First-principles data

DFT (PBEsol) run on AuSn2In [I4/mmm], on the lattice of AuAg2In finished: DOS within ~0.2 eV of EF = 0.367 states/eV per atom, unscreened plasma energy averaged over polarisation directions = 10.61 eV, ħω_p,ab = 10.41 eV, unscreened plasma frequency along c = 10.99 eV, ρ × λ (directional average) = 6.520 10⁻¹⁶ Ω m², product of resistivity and electron mean free path in the ab plane = 6.867 10⁻¹⁶ Ω m²
r2SCAN+D3(BJ)-ATM run on Ag7Cu [Fmmm, orthorhombic] finished: DOS within ~0.2 eV of EF = 0.260 states/eV per atom
DFT (PBEsol) run on CaRhZn2 [R3m, rhombohedral], on the lattice of CaAgZn2 finished: DOS within ~0.2 eV of EF = 0.544 states/eV per atom, Fermi-surface average of vF = 4.755 10⁵ m/s, unscreened plasma energy averaged over polarisation directions = 4.879 eV, ħω_p,ab = 5.473 eV, unscreened plasma frequency along c = 3.390 eV, ρ × λ (directional average) = 13.14 10⁻¹⁶ Ω m²
hybrid DFT (HSE06) run on Fe3Si (triiron silicide) [Fm-3m, cubic], -3.6% uniaxial strain along [110] finished: DOS within ~0.2 eV of EF = 0.243 states/eV per atom, spin polarization P close to the Fermi level = -3.17 %, max. atomic spin moment ms = 2.938 μB [experiment: unstrained Fe3Si (Fm-3m): ordered moment 2.4 μB (for Fe)]
DFT (r2SCAN) run on MgLa2FeO6 [R-3, rhombohedral] finished: DOS within ~0.2 eV of EF = 0.305 states/eV per atom, spin polarization P close to the Fermi level = 100 %, max. atomic spin moment ms = 3.376 μB
DFT (LDA) run on ordered YSi0.75Ge0.25 [Cm, monoclinic] finished: DOS within ~0.2 eV of EF = 0.531 states/eV per atom
r2SCAN+SOC run on TiVMo6 [P4/mmm, tetragonal] finished: DOS within ~0.2 eV of EF = 0.559 states/eV per atom
r2SCAN-L run on RhIr2Al3 [P4/mmm] finished: DOS within ~0.2 eV of EF = 0.241 states/eV per atom
SCAN run on ordered W0.5Mo0.5Pt [P4/mmm, tetragonal], on the lattice of WMoRh2 finished: DOS within ~0.2 eV of EF = 0.845 states/eV per atom, Fermi-surface average of vF = 3.941 10⁵ m/s
optPBE-vdW run on Ca2PtAuP2 [P-6m2, hexagonal], +1.5% biaxial strain in the (001) plane finished: DOS within ~0.2 eV of EF = 0.305 states/eV per atom, elastic strain energy = 2.866 meV/atom, direction-averaged in-plane stress σip (positive for tension) = 1.536 GPa
DFT (LDA) run on Sc3Zn2Ga [P-3m1, trigonal], +1.6% biaxial strain in the (0001) plane, other dimensions held finished: DOS within ~0.2 eV of EF = 0.846 states/eV per atom
DFT (r2SCAN) run on TiTaMo2Ge2 [P4mm, tetragonal] finished: DOS within ~0.2 eV of EF = 0.698 states/eV per atom